{"compound": "AgZnGaS3", "space_group": "Cm", "system": "+2% biaxial strain in the (001) plane", "method": "r2SCANh", "calculated Eg^dir [eV]": 1.812}
{"compound": "Mg₂Sc₂Co", "space_group": "I4/mmm", "method": "BEEF-vdW", "calculated VBM–CBM gap [eV]": 0.0}
{"compound": "SnI4", "space_group": "I-42m", "method": "r2SCAN+D3(BJ)", "volume [Å3/atom]": 46, "experimental value": "SnI4 (Pa-3): volume = 46.07 Å³/atom (diffraction)"}
{"compound": "Pd₂Ni₃In₂", "space_group": "C2/m", "system": "applied [100]–[010] shear of +1.5%", "method": "DFT (PBEsol)", "DOS within ~0.2 eV of EF [states/eV per atom]": 0.708, "E(ε) − E(0) [meV per atom]": 0.664, "tangential stress [GPa]": 1.017}
{"compound": "Ga₂AlN₃", "space_group": "Cm", "method": "HSE06@PBE", "calculated Eg^dir [eV]": 3.893, "experimental value": "Ga2AlN3 (alloy, P63mc): band gap = 4.09 eV (film, photoluminescence peak)"}
{"compound": "Sc₅Pt₄Zn", "space_group": "P4/mmm", "method": "MACE-MPA-0 (machine-learned potential)", "heat of formation [eV atom⁻¹]": -1.1}
{"compound": "CdAl₄Sb₄Se", "space_group": "R3m", "system": "uniaxial [112̄0] strain of -1.2%", "method": "PET-MAD-S 1.6+D3(BJ) (machine-learned potential)", "volume [Å3/atom]": 29}
{"compound": "TiNiCo₂", "space_group": "P4/mmm", "system": "at the lattice parameters of TiRhCo₂", "method": "DFT-LDA", "magnetization M [Bohr magnetons per atom]": 0.4}